Benchmark for SrNi2Ge2 (I4/mmm)

Lattice constant c. Calculations give 10.36 Å with r2SCAN, 10.35 Å with PBE and 10.16 Å with PBEsol. In the lab it is 10.25 Å.

Lattice constant a. Calculations give 4.131 Å with PBEsol, 4.143 Å with r2SCAN and 4.199 Å with PBE. Measurements give 4.17 Å, 4.181 Å (powder XRD), 4.178 Å (ThCr2Si2 type, polycrystal, powder X-ray diffraction) and 4.16 Å (ThCr2Si2-type body-centered tetragonal, X-ray powder diffraction).

Debye temperature. Calculations give 310 K with r2SCAN and 315.5 K with PBEsol. Experiment gives 274 K (ThCr2Si2-type body-centered tetragonal, ceramic, calorimetric, thermal relaxation calorimetry) and 287 K (ThCr2Si2-type body-centered tetragonal, ceramic, calorimetric, thermal relaxation calorimetry).

Band gap. Calculations give 0.00 eV with PBEsol, 0.00 eV with RPBE, 0.00 eV with HSE06, 0.00 eV with r2SCAN, 0.00 eV with r²SCAN+SOC, 0.00 eV with PW91, 0.00 eV with vdW-DF-C09, 0.00 eV with AM05, 0.00 eV with vdW-DF2, 0.00 eV with LDA, 0.00 eV with rSCAN, 0.00 eV with PBE, 0.00 eV with HISS and 0.00 eV with rVV10. Measurements give 0 eV (ThCr2Si2 type, a metal, no gap).

Superconducting temperature. Calculations give 3.8 K with r²SCAN, by McMillan's formula, 3.4 K with r2SCAN and 4 K with r²SCAN, by Allen and Dynes formula. Experiment gives 0.92 K (ThCr2Si2 type) and 0.87 K (ThCr2Si2 type, polycrystal, transition midpoint, resistivity).